compound & space group & system & theory & remark & calculated energy gap [eV] & observed \\
\hline
HfPtSi & F-43m & +3% uniaxial strain along [001], other dimensions held & DFT-PBE & - & 1.10 & - \\
Fe₃TlTe₃ & P6₃/m & +1% uniaxial strain along [0001] & DFT-PBEsol & - & 0.00 & - \\
ordered Hf₀.₅Zr₀.₅O₂ & P2₁/c & - & PBE0@PBE & - & 6.44 & - \\
β-SiBr₄ & - & - & DFT (LDA) & - & 3.81 & - \\
wurtzite AlN & - & - & HSE06@PBE & - & 5.54 & band gap 6.2 eV (wurtzite, 300 K, direct) \\
Hf2Si3C5 & P3m1 & - & SCAN & - & 1.51 & - \\
AgInW₂O₈ & P2/c & -1.6% biaxial strain in the (001) plane & DFT-PBEsol & - & 1.78 & AgInW2O8 (P2/c): band gap 3.12 eV (nanostructure, UV-vis diffuse reflectance) \\
La2ScAlO6 & P4/mmm & - & HSE03 & - & 3.98 & - \\
ordered Hf₀.₅Zr₀.₅Se₂ & P-4m2 & at 1 GPa & HSE06@PBE & - & 0.87 & - \\
InGa2N3 & P3m1 & +1% biaxial strain in the (0001) plane & HSE06@PBE & - & 1.40 & - \\
In₂Ga₃P₂As₃ & Cm & +1.5% biaxial strain in the (010) plane & HSE06@PBE & - & 0.93 & - \\
Ba2InNbO6 & P4/mmm & - & PBE0+D3(BJ)-ATM & - & 2.01 & - \\
BaCdMoWO₈ & I-4 & - & DFT-PBEsol & - & 2.60 & - \\
ordered Hf₀.₇₅Zr₀.₂₅O₂ & P-42m & -2.25% biaxial strain in the (001) plane, other dimensions held & HSE06@PBE & doubtful: the step to a band edge, which was taken from another method's bands, may not hold here & 6.44 & - \\
NaBr & Pm-3m & - & PBE0 & - & 4.76 & NaBr (Fm-3m): band gap 7.1 eV \\
HfSnS₄ & P-3m1 & +1% uniaxial strain along [11-20] & GW (G0W0@LDA) & - & 1.81 & - \\
GeSb₂Se₄ & - & two-dimensional (2D) nanosheet, +0.75% biaxial strain in its plane & rev-vdW-DF2 & - & 0.00 & - \\
AlBN₂ & P-6m2 & - & PBEsol+D3 & - & 2.31 & - \\
orthorhombic perovskite KNbO₃ & - & - & PBE0@PBE & - & 4.71 & - \\
TiRuPt₂Si₈ & P2/m & at 4 GPa & SCAN & - & 0.00 & - \\
SrAgSi₃ & I4mm & - & WC & - & 0.00 & - \\
Ba2ZrTiO6 & P4/mmm & +3% biaxial strain in the (001) plane, other dimensions held & revTPSS & - & 1.75 & unstrained Ba2ZrTiO6 (alloy, Pm-3m): band gap 3.3 eV (diffuse reflectance) \\
KCoF₃ & P4/mmm & +1.6% uniaxial strain along [110] & DFT-PBEsol & - & 0.00 & - \\
GaAlAs2 & P3m1 & -1.6% biaxial strain in the (0001) plane & PBE+D3(BJ) & - & 0.91 & - \\